{"formula": "orthorhombic CaHfO3", "sg": "Pnma", "xc": "HSE06", "calculated least direct gap [eV]": 6.17, "calculated band gap with spin-orbit coupling [eV]": 6.11}
{"formula": "huntite-type yttrium gallium borate", "xc": "HSE06", "calculated least direct gap [eV]": 7.10}
{"formula": "orthorhombic LuRuH3", "sg": "Cmcm, no. 63", "xc": "HSE06", "calculated least direct gap [eV]": 1.10, "calculated band gap with spin-orbit coupling [eV]": 0.92}
{"formula": "chalcopyrite lithium indium selenide", "sg": "I-42d, no. 122", "xc": "HSE06+D3", "calculated least direct gap [eV]": 2.72, "density [g/cm³]": 4.70, "energy above competing phases [meV/atom]": -46, "lab value": "LiInSe2 (orthorhombic, Pna21): band gap 2.86 eV (direct), density 4.47 g/cm³"}
{"formula": "2H-CuFeO2", "sg": "P63/mmc", "xc": "r2SCAN", "calculated least direct gap [eV]": 0.73}
{"formula": "tetragonal ordered Mg0.6Hg0.4Se", "sg": "I-4m2, no. 119", "xc": "HSE06", "calculated least direct gap [eV]": 1.41, "calculated band gap with spin-orbit coupling [eV]": 1.31}
{"formula": "rhombohedral CsTe2O6", "sg": "R-3m, no. 166", "xc": "HSE06", "calculated least direct gap [eV]": 1.79, "calculated band gap with spin-orbit coupling [eV]": 1.76, "density [g/cm³]": 5.69, "energy above competing phases [meV/atom]": -83, "lab value": "band gap 1.36 eV (powder, diffuse reflectance)"}
{"formula": "monoclinic LaPN2", "sg": "C2/c, no. 15", "xc": "HSE06", "calculated least direct gap [eV]": 2.58, "calculated band gap with spin-orbit coupling [eV]": 1.86, "density [g/cm³]": 4.71, "energy above competing phases [meV/atom]": 226}